PET-OMat-S (machine-learned potential) gives WN2 (P63/mmc) (remark: without LO-TO splitting) a maximum zone-center phonon frequency (no LO-TO splitting) of 1078 cm-1.
PET-MAD-S 1.6 (machine-learned potential) predicts that Ge5SnN8 (Pm) has a bulk modulus of 156 GPa.
Experimentally, unstrained AlCu (body-centered orthorhombic) has a band gap of 0 eV (metallic, no gap). PBE gives intermetallic AlCu (R-3m) ((0001) biaxial strain, ε = -3%) a computed E_gap of 0.00 eV.
PW91 gives potassium tin chloride (K2SnCl6) (Fm-3m) (uniaxial strain ε = +2.4% along [110]) (remark: doubtful) a hole effective mass (harmonic mean over directions) of 1.647 m₀.
When GeSe (Pnma) is measured, the volume is 22.91 Å³/atom (diffraction). LDA gives rock-salt GeSe (Fm-3m) an average volume per atom of 21.9 A^3/atom.
PBEsol gives Mn2Rh3Au3 (P-4m2) an average volume per atom of 14.7 A^3/atom.
When unstrained CrAu4 (Au4X structure, I4/m) is measured, the ordered moment is 3.2 μB (for Cr, literature magnetic measurement). PBEsol gives CrAu4 (I4/m) (+1% uniaxial strain along [100], other dimensions held) a density of electronic states g(E) within roughly 0.2 eV on either side of the Fermi level of 0.516 states/eV per atom, a spin polarisation of the electronic states near the Fermi level of 30.24 % and a maximum site-projected spin moment of 3.593 Bohr magnetons.
PBE predicts that zinc hafnium zirconium oxide (Zn2HfZrO6) (Fm-3m) has an average volume per atom of 13.8 A^3/atom.
HSE06@PBE gives Hf3GeSi2N8 (Pm) a computed E_g^dir of 3.309 eV.
PET-OMat-S (machine-learned potential) gives Mg3ZnSe4 (P-43m) a bulk modulus of 47 GPa.
PBE+D3(BJ) gives silver bismuth chloride (AgBiCl4) (C2/m) a density of 4.615 g/cc, a mean nearest-neighbor separation of 2.724 angstrom, a unit-cell edge length a of 11.77 angstrom, a unit-cell parameter b of 4.036 angstrom, a c of 7.041 angstrom and a lattice angle β of the conventional cell of 99.40 °.
optB88-vdW predicts that intermetallic Nb2Co3Ag (R-3m) has a magnetization M of 0.69 μB per atom.